Simulation summary

Within GW (G0W0 from PBE), MoWS4 (P-6m2) (-2% uniaxial strain parallel to [1-100]) is found to have a computed energy gap of 1.31 eV. In experiments on unstrained MoWS4 (alloy, P63/mmc), the band gap is 1.4 eV (photoluminescence at ambient conditions).
Within r2SCAN, K2TaNbO6 (P4mm) (+1% biaxial strain in the (001) plane) (remark: doubtful) is found to have an electron effective mass m* of 0.44 m_e.
Within PBEsol, PbAg2Ba (R-3m) (-1% uniaxial strain parallel to [0001]) is found to have a DOS within ~0.2 eV of EF of 0.306 states/eV per atom, a Fermi velocity averaged over the Fermi surface of 6.799 10⁵ m/s and a uniaxial stress (tension positive) of -0.383 GPa.
Within PBE, cubic Heusler GaMn3 (biaxially strained by +0.5% in the (001) plane) (remark: not the ground state) is found to have a computed energy gap of 0.00 eV. When unstrained GaMn3 (tetragonal DO22, I4/mmm) is measured, the band gap is 0 eV (a metal, no gap).
Within MACE-MPA-0 (machine-learned potential), La (Im-3m) (under 1 GPa) is found to have a mean atomic volume of 37.0 A^3/atom. When La (Fm-3m) at ambient pressure is measured, the volume is 37.30 Å³/atom (diffraction).
wurtzite ZnSe was studied in LDA, where its min. optical phonon freq. at Γ (imag. as negative) equals 49.17 cm⁻¹.
Within PBE, Hg2PCl (R3m) is found to have a mean atomic volume of 30.1 A^3/atom.
Cu2FeSnS4 (I-42m) was studied in LDA, where its computed energy gap equals 0.00 eV. In the lab, Cu2FeSnS4 (I-42m) shows an optical gap of 1.33 eV (powder, solvothermal spheres 0.4-0.6 um, approximate value).
MoW3O12 (Amm2) (-1.2% uniaxial strain parallel to [010]) was studied in PBE, where its computed lowest direct bandgap equals 0.347 eV.
Zr2Hf3N5 (Immm) (-4.5% uniaxial strain parallel to [010]) was studied in PET-OMAD-S (machine-learned potential), where its E_strained − E_unstrained equals 46.55 meV atom⁻¹ and its uniaxial stress (tension positive) equals -31.01 GPa.
InAgCs2Cl6 double perovskite was studied in PBEsol, where its mean atomic volume equals 28.0 A^3/atom. Measurements on InAgCs2Cl6 (Fm-3m) find a volume of 28.68 Å³/atom (213 K, diffraction).
Within r2SCAN, K2SeBr6 (Fm-3m) is found to have a unit-cell parameter a of 10.49 Å, a density ρ of 3.660 g/cm^3, an average nearest-neighbour interatomic distance of 2.830 Å, a shortest Br–X distance (X in the first shell) of 2.579 Å and a d_max from Br to its first coordination shell of 2.579 Å. When K2SeBr6 (Fm-3m) is measured, a = 10.38 Å (K2PtCl6 type (J1_1)).
TiZrBa2O6 (P4/mmm) was studied in rigid-ion Morse (force field), where its bulk modulus B equals 171 GPa.
Within PBE+D3, Al3GaN4 (P-43m) ((001) biaxial strain, ε∥ = +1.6%, ε⊥ = 0) is found to have a harmonic average of the effective mass of holes over crystal directions of 0.609 m_e.
AlB3N3P (P3m1) (at 1.5 GPa) was studied in GFN1-xTB (tight binding), where its mean atomic volume equals 8.5 A^3/atom.
Within vdW-DF-cx, CoRuSi2 (P21) ((001) biaxial strain, ε∥ = -4.5%, ε⊥ = 0) is found to have a DOS within ~0.2 eV of EF of 0.681 states/eV per atom.
HfO2 (C2/m) was studied in PBEsol, where its electron effective mass m* equals 2.76 m_e.
Within HSE06+D3(BJ), Al2Ga3As4Sb (R3m) is found to have a computed lowest direct bandgap of 0.558 eV.
Within vdW-DF-cx, V2MoNbO8 (Pmmm) is found to have a DOS within ~0.4 eV of EF of 0.539 states/eV per atom, a spin polarisation near the Fermi level of 54.97 % and a maximum site-projected spin moment of 1.531 μB.
Within PBEsol, Sn3SiO8 (C2/m) (+1% biaxial strain in the (001) plane, other dimensions held) is found to have a harmonic average of the effective mass of holes over crystal directions of 1.487 m_e, an E_strained − E_unstrained of 2.945 meV atom⁻¹ and a mean in-plane stress (negative in compression) of 4.728 GPa.
L12 Sn3La was studied in PBE (remark: doubtful), where its DOS within ~0.2 eV of EF equals 0.619 states/eV per atom and its Fermi velocity averaged over the Fermi surface equals 5.940 10⁵ m/s.
MgSiO3 (C2/m) was studied in LDA, where its unit-cell parameter a equals 12.32 Å, its cell parameter along the b axis equals 2.883 Å, its lattice parameter c equals 5.569 Å, its density ρ equals 3.431 g/cm^3, its average nearest-neighbour interatomic distance equals 1.694 Å and its lattice angle β of the conventional cell equals 100.7 degrees. In the lab, MgSiO3 (enstatite, orthorhombic, Pbca) shows a density of 3.2 g/cm³.
LiH (Fm-3m) (biaxially strained by -2.4% in the (111) plane) was studied in PBE+D2, where its computed energy gap equals 2.80 eV.
Within PBE, PNbS4 (I-4) (biaxially strained by +1% in the (001) plane) is found to have a min. optical phonon freq. at Γ (imag. as negative) of 96.11 cm⁻¹.